First-principles data

r2SCAN meta-GGA predicts that TaIr4Sn (I4/mmm, no. 139) has a net spin moment of 0.00 μB per atom.
r2SCAN+rVV10 predicts that ordered Sc0.125Al0.875N (Cm, no. 8) has a bulk elastic modulus of 201 GPa.
r2SCAN+U+rVV10 gives CaCu4O5 (Pmmn, no. 59) a bulk elastic modulus of 90 GPa.
r2SCAN meta-GGA gives the (1 0 2) surface plane of HfMoSi (Pnma, no. 62) a surface energy γ of 2.71 J/m2.
HSE06 hybrid DFT predicts that SrLaPSe (P4/mmm) has a computed lowest direct bandgap of 0.68 eV and a computed Eg (with SOC) of 0.61 eV.
r2SCAN meta-GGA predicts that Pa2GeO6 (P-1, no. 2) has a bulk elastic modulus of 94 GPa.
a Pourbaix diagram (r2SCAN, with tabulated energies of ions and oxides) predicts that ErCuOS (R-3m, no. 166) (pH: 7) has an aqueous decomposition free energy ΔG_pbx at 1.23 V and pH 7 of 2.17 eV per atom, an atomic fraction lost to dissolution or gas evolution at pH 7 and 1.23 V (excluding O and H) of 67 % and a V(O-containing solid products)/V(parent) at pH 7, E = 1.23 V of 0.4.
HSE06 hybrid DFT gives La4Fe2GaAlO12 (R32, no. 155) a largest atomic magnetic moment of 3.98 μB, a magnetization of 0.00 T and an energy advantage of parallel spin alignment over the best alternative arrangement of -186 meV per magnetic atom.
r2SCAN meta-GGA gives Co15IrPt56 (Cm) a computed band gap of 0.00 eV.
r2SCAN meta-GGA gives V3WO10 (Pm) a bulk elastic modulus of 101 GPa.
r2SCAN+rVV10 gives Lu2SeS2 (Immm) a net spin moment of 0.00 μB per atom.
r2SCAN meta-GGA gives Sr3SnS4 (I-43m) an enthalpy of formation of -1.93 eV per atom.
GGA-PBEsol gives CaIrSi (Pnma, no. 62) a net spin moment of 0.00 μB per atom.
r2SCAN+rVV10 predicts that CsZr6GaSi9Te2 (P-4m2, no. 115) has a crystal density of 5.57 g/cc, an E_hull (compound itself excluded from the hull) of 33 meV per atom, an atomization energy per atom of 5.43 eV per atom and an electronic DOS g(EF) of 0.23 per eV per atom.
a Pourbaix diagram (r2SCAN, with tabulated energies of ions and oxides) gives GdGaO3 (gadolinium orthogallate) (Pnma, no. 62) (pH: 7) an aqueous decomposition free energy ΔG_pbx at 1.76 V and pH 7 of 0.10 eV per atom, an atomic fraction lost to dissolution or gas evolution at pH 7 and 1.76 V (excluding O and H) of 50 % and a V(O-containing solid products)/V(parent) at pH 7, E = 1.76 V of 0.5.
r2SCAN meta-GGA predicts that FeV3N4 (Cm, no. 8) has a G of 109 GPa and an E of 290 GPa.
HSE06 hybrid DFT predicts that Li2CaGeO4 (I-42m) has a computed band gap of 6.18 eV.
r2SCAN meta-GGA predicts that WSi2N4 (R3m, no. 160) has a net spin moment of 0.00 μB per atom.
r2SCAN meta-GGA predicts that the (11-26) surface plane of Ti3O (P312, no. 149) has a surface energy γ of 2.20 J/m2.
r2SCAN meta-GGA predicts that K2Nb5O8 (P4/mmm, no. 123) has an enthalpy of formation of -2.38 eV per atom.
r2SCAN meta-GGA gives Gd2Si2O7 (gadolinium pyrosilicate) (P21/c, no. 14) a crystal density of 6.14 g/cc, an E_hull (compound itself excluded from the hull) of 12 meV per atom and an atomization energy per atom of 6.82 eV per atom. In experiments on Gd2Si2O7 (Pna21), the density is 5.33 g/cm³ (directly measured density).
r2SCAN+rVV10 gives Rb2WO(O2)F4 (Cmc21, no. 36) a bulk elastic modulus of 20 GPa.
r2SCAN+rVV10 gives the (0001) surface plane of Ge28Sb3 (R3m, no. 160) a surface energy γ of 1.16 J/m2.
r2SCAN meta-GGA gives the (110) surface of Ru3Al2Si (Cmmm) a surface energy γ of 2.59 J/m2.